First-principles data

## Mn₃Co₄ (I4mm, tetragonal)
PET-OMat-S (machine-learned potential) results
compression modulus: 124 GPa

## Fe₇Pd (I4/mmm, tetragonal)
EAM (force field) results
Hill-averaged shear modulus GH: 75.23 GPa
Young's modulus E in the Hill approximation: 197.7 GPa
elastic modulus C11: 304.7 GPa
elastic modulus C12: 80.73 GPa
elastic modulus C13: 148.3 GPa
elastic modulus C33: 226.5 GPa

## TiPtTe₄ (P2/m, monoclinic), P = 4 GPa
r²SCAN+D3(BJ) results
lattice parameter a: 5.728 Å
lattice parameter b: 3.884 Å
cell length c: 6.657 Å
ρ: 8.447 g/cm3
⟨dNN⟩: 2.697 Å
shortest Ti–neighbor distance in the first coordination shell: 2.711 Å

## MnFePtNi₅ (Amm2, orthorhombic), in the MnFeCoNi₅ lattice
r²SCAN results
DOS within ~0.2 eV of EF: 0.435 states/eV per atom
spin polarization near the Fermi level: -37.64 %
Hill-averaged shear modulus GH: 123.1 GPa
Young's modulus E in the Hill approximation: 320.7 GPa
largest atomic spin magnetic moment: 3.613 μB
Poisson's ratio (Voigt–Reuss–Hill average): 0.303

## ditantalum pentoxide (Ta₂O₅) (C2/m, monoclinic)
PET-OMat-S (machine-learned potential) results
mean atomic volume: 18.6 Å³/atom
measured: Ta2O5 (Pmmm): volume = 12.73 Å³/atom (diffraction)

## GeBiSbTe₄, isolated sheet, +3.6% in-plane biaxial strain
r²SCAN results
remark: doubtful
IP: 5.57 eV

## C10H3Br2Cl2IN2 (P1)
rVV10 results
remark: doubtful
electron effective mass m*: 5.42 mₑ

## AgCuAuI2Br2 (C2)
LDA results
DOS within ~0.4 eV of EF: 0.834 states/eV per atom

## Cr3Si-type Nb₃Pt, under biaxial strain of -3% in the (110) plane
r²SCAN+SOC results
DOS within ~0.2 eV of EF: 1.131 states/eV per atom
energy relative to the unstrained structure: 35.35 meV/atom
average in-plane stress (σxx + σyy)/2 (tensile > 0): -11.41 GPa

## YRu₂Li₃ (P6/mmm, hexagonal)
PBEsol results
compression modulus: 76 GPa

## ScMo5 (C2/m)
PBEsol results
mean atomic volume: 15.9 Å³/atom

## MnFe₃Al₄ (P4/mmm, tetragonal)
r²SCAN+rVV10 results
elastic modulus C44: 137.6 GPa
Poisson's ratio (Voigt–Reuss–Hill average): 0.226
vL (polycrystal): 7.025 km/s
transverse sound velocity vt of the polycrystalline aggregate: 4.182 km/s
θD^el: 599.0 K

## Hf₆HgBi₂ (P6̄2m, hexagonal)
TM results
DOS within ~0.2 eV of EF: 0.538 states/eV per atom

## ordered Cd₀.₂Hg₀.₈Se (I4̄, tetragonal), -4.5% biaxial strain in (001), no Poisson relaxation
PBEsol results
energy relative to the unstrained structure: 44.98 meV/atom
average in-plane stress (σxx + σyy)/2 (tensile > 0): -6.060 GPa

## CsGaTe₂ (Ama2, orthorhombic)
PBEsol results
remark: without LO-TO splitting
highest-frequency Γ mode without LO–TO splitting: 237 cm-1

## Co₂Pd₃Fe (Pmm2, orthorhombic)
PBEsol results
mean atomic volume: 12.9 Å³/atom

## C₄H₅NO₄Se (P1̄, triclinic)
HSE06+D3(BJ) results
theoretical electronic band gap: 4.75 eV

## Mo₂CrTiN₄ (P3̄m1, trigonal)
HSE06 results
theoretical electronic band gap: 0.00 eV

## C₈H₈Fe₂N₈O₄S₂ (P1̄, triclinic), P = 0.5 GPa
r²SCAN+D3(BJ) results
lattice parameter a: 6.190 Å
ρ: 2.042 g/cm3
⟨dNN⟩: 1.218 Å
relative change in volume ΔV/V0: -4.544 %

## Tm₂PdPtP₂ (P4̄m2, tetragonal)
PET-OMat-S (machine-learned potential) results
ΔHf: -1.07 eV/atom

## Zn₃STe₂ (P3m1, trigonal), uniaxially strained by +0.5% along [11̄00]
PBEsol results
remark: doubtful: the gap is so narrow that the bands may be inverted
harmonic average of the effective mass of holes over crystal directions: 0.234 mₑ

## Mo₂SSe₂Te (P3m1, trigonal)
evGW@r²SCAN results
theoretical electronic band gap: 1.08 eV

## Lu₄Sc₂RhO₁₂ (P1, triclinic)
r²SCAN results
remark: doubtful
harmonic average of the effective mass of holes over crystal directions: 1.964 mₑ

## ZnAsP (R3m, rhombohedral)
PET-OMAD-S (machine-learned potential) results
mean atomic volume: 17.4 Å³/atom